Calculated properties

crystal & space group & system & measured & method & remark & result \\
\hline
B20 osmium monosilicide & - & - & - & PBEsol & - & shear modulus (Hill average) 84.02 GPa; Young's modulus (Hill average) 225.1 GPa; elastic constant C11 275.4 GPa; elastic constant C12 212.8 GPa; elastic constant C44 158.6 GPa \\
α-diplatinum silicide & - & +3.38% shear, axes [100] and [001] & - & PBEsol & - & mean distance to the nearest neighbour 2.430 Å; shortest distance from Pt to its first shell of neighbours 2.430 Å; longest distance from Pt to its first shell of neighbours 2.972 Å \\
TiWAl2 & P4/mmm & - & - & PBE & - & volume 15.7 Å³ per atom \\
aurous sulfide & Pn-3m & under 1 GPa pressure & - & HSE06+D3(BJ) & - & calculated smallest direct gap 2.876 eV \\
CuAl3 & I4/mmm & - & - & LDA & - & density of states within about 0.2 eV of the Fermi level 0.330 states/eV per atom; mean Fermi velocity 12.87 10⁵ m/s \\
Al2BAs3 & I-4m2 & - & - & PET-MAD-S 1.6 (machine-learned potential) & - & mean lattice thermal conductivity at 300 K 59.98 W/(m K); lattice thermal conductivity across the c axis at 300 K 67.42 W/(m K); mean lattice thermal conductivity at 300 K with a single isotope of each element 60.51 W/(m K) \\
cadmium sulphide & P6_3mc & constrained to the CdSe lattice & - & PBEsol & - & mean distance to the nearest neighbour 2.635 Å; mean distance from the S site to its 4 nearest neighbours 2.638 Å \\
CaIrSi3 & I4mm & on the lattice of LaIrSi3 & unstrained CaIrSi3 (noncentrosymmetric tetragonal, CeIrSi3 structure type, I4mm): electron–phonon coupling constant = 0.56 (single crystal, by McMillan's formula, specific heat with McMillan inversion) & PBEsol & - & resistivity from phonons at 300 K (in the basal plane) 33.73 μΩ cm; resistivity from phonons at 300 K (along c) 25.27 μΩ cm; electron-phonon coupling constant λ 0.538; electrons' mean free path at 300 K 5.950 nm \\
ceria (cerium dioxide) & - & (001)-plane biaxial strain: -1% & - & SevenNet-0 (machine-learned potential) & - & lowest optical phonon at the zone centre (negative if imaginary) 238.3 cm⁻¹ \\
NbRe2 & P-3m1 & - & - & r2SCAN & - & energy of formation -0.07 eV per atom \\
ordered Mg0.5Zn0.5Se & R-3m & - & - & PBE & doubtful & hole mass (harmonic mean over directions) 0.599 m_e \\
AlBP2 & P-4m2 & under 10 GPa pressure & - & GW (G0W0@PBE) & - & calculated band gap 1.01 eV \\
K4HCl3 & Pm-3m & - & - & PBEsol & - & hole mass (harmonic mean over directions) 4.067 m_e; shear modulus (Hill average) 10.27 GPa; Young's modulus (Hill average) 25.98 GPa; highest zone-centre vibration of the computed cell 376.9 cm⁻¹; energy of mixing from KCl and KH in the Fm-3m structure 19.40 meV/atom; Poisson's ratio (Hill average) 0.265 \\
rock-salt scandium antimonide & - & (110)-plane biaxial strain: -0.5% & - & PBEsol & - & density 5.699 g/cm³; mean distance to the nearest neighbour 2.887 Å; shortest distance from Sc to its first shell of neighbours 2.887 Å; longest distance from Sc to its first shell of neighbours 2.900 Å; strain normal to the (110) plane 0.398 % \\
IrCuAl4 & I422 & - & - & RPBE & doubtful: it includes the strain energy of another functional's geometry & energy of formation -0.41 eV per atom \\
strontium digallide & P6/mmm & - & - & r2SCAN & - & density of states within about 0.2 eV of the Fermi level 0.402 states/eV per atom; mean Fermi velocity 5.636 10⁵ m/s \\